Compound; Symmetry; System; experimental value; Functional; Remark; Result
orthorhombic CaTiO3; No. 62; -; volume = 11.17 Å³/atom (298 K, diffraction); rigid-ion Morse (force field); -; volume 11.2 Å³ per atom
BaPdSn2; No. 63; -; -; PBEsol; -; "density of states within about 0.2 eV of the Fermi level 0.533 states/eV per atom; shear modulus (Hill average) 27.24 GPa; Young's modulus (Hill average) 71.13 GPa; Poisson's ratio (Hill average) 0.305; longitudinal speed of sound in a polycrystal 3.635 km/s; transverse speed of sound in a polycrystal 1.924 km/s"
Ba2SrScO6; Fm-3m; at 8 GPa; -; OFR2; -; volume 15.2 Å³ per atom
VO; No. 166; initial structure: C2/m; VO (Fm-3m): volume = 8.57 Å³/atom (diffraction); N12; -; volume 8.5 Å³ per atom
Mn5B6; No. 65; FM state; -; r2SCAN+rVV10; -; "density of states within about 0.4 eV of the Fermi level 0.334 states/eV per atom; spin polarisation near the Fermi level 12.55 %; largest spin moment on one atom 2.534 μB"
CrP2Se6; No. 146; -; -; r2SCAN; -; "density of states within about 0.2 eV of the Fermi level 0.474 states/eV per atom; largest spin moment on one atom 2.945 μB"
CaMgPH; No. 166; +2% (0001) biaxial strain; -; HSE06; -; calculated band gap 2.06 eV
C10H5Cl2NO2; No. 2; P = 1 GPa; C10H5Cl2NO2 (P-1) at ambient pressure: volume = 11.82 Å³/atom (173 K, diffraction); r2SCAN+D3(BJ); -; volume 10.5 Å³ per atom
NiSe2; P-3m1; -; -; r2SCAN+rVV10; -; "density of states within about 0.2 eV of the Fermi level 0.444 states/eV per atom; mean Fermi velocity 4.670 10⁵ m/s; energy relative to the pyrite structure -57.62 meV/atom"
chalcopyrite CdSiAs2; -; P = 2 GPa; CdSiAs2 (I-42d) at ambient pressure: band gap = 1.55 eV; PBEsol0; -; calculated band gap 2.20 eV
γ-SeO2; -; -3% (001) biaxial strain; -; rev-vdW-DF2; doubtful; mean electron mass 1.75 electron masses
Pt2In3; P-3m1; -; -; HSE12s; -; density of states within about 0.2 eV of the Fermi level 0.199 states/eV per atom
Ti5SnGa2O2; No. 38; -; -; HSE06; -; calculated band gap 0.00 eV
Ti2NbVSi4; No. 47; -1.5% (010) biaxial strain; -; PBEsol; -; volume 13.9 Å³ per atom
Mg8SSe7; No. 156; -; -; HSE06; -; "calculated smallest direct gap 3.716 eV; hole mass (harmonic mean over directions) 0.737 m_e"
TaNb2Ru8Co; No. 8; -1.5% (001) biaxial strain; -; MACE-MPA-0 (machine-learned potential); -; "energy relative to the unstrained cell 10.11 meV/atom; mean in-plane stress, positive in tension -7.617 GPa"
Cu7Sn3; No. 12; -; -; PET-OMat-S (machine-learned potential); -; volume 15.3 Å³ per atom
Fe3Pt12Al; No. 123; +0.75% (001) biaxial strain; -; MACE-MPA-0 (machine-learned potential); -; volume 15.1 Å³ per atom
C4H12Si; No. 62; P = 6 GPa; -; HSE06+D3; -; volume 6.8 Å³ per atom
Sc5Fe4Cu; No. 123; -; -; HSE06; doubtful: the cell isn't fully relaxed; net moment 1.02 μB per atom
TiAl6; No. 12; -; -; BEEF-vdW; -; density of states within about 0.2 eV of the Fermi level 0.693 states/eV per atom
D03 Fe3Al; -; +0.75% axial strain in the [110] direction; unstrained Fe3Al (Fm-3m): saturation moment per atom = 1.3 μB; HSEsol; -; net moment 1.99 μB per atom
Rb2CaMgSb2; P-4m2; +1% uniaxial strain along [001]; -; PBEsol+D3; -; calculated smallest direct gap 1.149 eV
Fe3Ir2PdNi6; No. 25; -2.4% (001) biaxial strain; -; PBEsol; -; calculated band gap 0.00 eV